- AuCu3-type ScIn$_3$ (space group Pm$\bar{3}$m, cubic): DFT (r2SCAN) mass density 7.14 g cm⁻³, energy above the convex hull of competing phases -46 meV atom⁻¹, crystal binding energy relative to isolated atoms 3.20 eV atom⁻¹, DOS at the Fermi level 0.52 per eV per atom
- MgIrF$_7$ (space group Imma, orthorhombic): DFT (r2SCAN) mass density 4.32 g cm⁻³, crystal binding energy relative to isolated atoms 4.04 eV atom⁻¹
- KAg$_2$NbS$_4$ (space group Pma2, orthorhombic): r²SCAN+rVV10 formation energy per atom -0.82 eV atom⁻¹
- MgFeRu$_4$Sb$_2$ (space group I4$_1$/amd, tetragonal): r²SCAN+rVV10 max. atomic moment 3.30 μ_B, magnetisation μ$_{0M}$ 0.40 T, absolute DOS spin polarization at E$_F$ 49 %, energy of the lowest non-ferromagnetic order relative to the ferromagnetic state 66 meV per magnetic atom
- Mo$_2$O$_5$ (molybdenum pentoxide) (space group Cmmm, orthorhombic): r²SCAN+U rigidity modulus 83 GPa, E 220 GPa
- RbMn2TcN4 (space group I-42m): r²SCAN+rVV10 transport spin polarization for the optimal current direction 0.0 %, maximum altermagnetic spin splitting 0.00 eV, average altermagnetic spin splitting 0.000 eV, energy of the lowest non-altermagnetic order relative to the lowest altermagnetic order -4.2 meV per magnetic atom
- MnFe$_2$O$_4$ (manganese ferrite) (space group Cmcm, orthorhombic): hybrid DFT (HSE06) theoretical minimum direct band gap 2.30 eV, mass density 5.47 g cm⁻³, energy above the convex hull of competing phases 99 meV atom⁻¹; vs measured: MnFe2O4 (spinel, Fd-3m): density = 5 g/cm³ (X-ray density)
- BPO$_4$ (boron phosphate) (space group P2/c, monoclinic): hybrid DFT (HSE06) theoretical minimum direct band gap 9.40 eV
- SrCa$_2$H$_4$Te (space group P3m1, trigonal): DFT (r2SCAN) cell volume per atom 19.5 Å^3/atom
- diaspore (aluminum oxyhydroxide): DFT-PBE cell volume per atom 7.6 Å^3/atom; vs measured: volume = 7.38 Å³/atom (diffraction)
- ScSF (space group P4/nmm, tetragonal), nonmagnetic calculation: DFT-PBE mass density 3.81 g cm⁻³, crystal binding energy relative to isolated atoms 5.47 eV atom⁻¹
- Pd4CuGaAs (space group P4/mmm, #123): DFT (r2SCAN) net spin moment 0.00 μB per atom
- NbFeSi (space group Pnma): DFT (r2SCAN) mass density 7.06 g cm⁻³, energy above the convex hull of competing phases -72 meV atom⁻¹, crystal binding energy relative to isolated atoms 5.82 eV atom⁻¹, DOS at the Fermi level 0.59 per eV per atom
- GdB2 (space group C2/m): DFT (r2SCAN) mass density 7.62 g cm⁻³, energy above the convex hull of competing phases 112 meV atom⁻¹, crystal binding energy relative to isolated atoms 5.94 eV atom⁻¹, DOS at the Fermi level 0.34 per eV per atom; vs measured: GdB2 (hexagonal, P6/mmm): density = 7.92 g/cm³
- FeIn$_3$O$_6$ (space group P$\bar{6}$m2, hexagonal): r²SCAN+U max. atomic moment 3.89 μ_B, magnetisation μ$_{0M}$ 0.00 T, energy of the lowest non-ferromagnetic order relative to the ferromagnetic state -155 meV per magnetic atom
- K$_3$Ag$_3$Bi$_2$ (space group R$\bar{3}$m, rhombohedral): r²SCAN with spin-orbit coupling r²SCAN spin-splitting energy ΔE at the VBM 0.000 meV, r2SCAN-calculated Rashba SOC parameter α of the VB edge 0.00 eV Å, CB-edge spin splitting Δ$_c$ from r2SCAN 0.000 meV, α$_R$ (CBM, r2SCAN) 0.00 eV Å, valley splitting energy at the top of the valence band with the r2SCAN meta-GGA 0.000 meV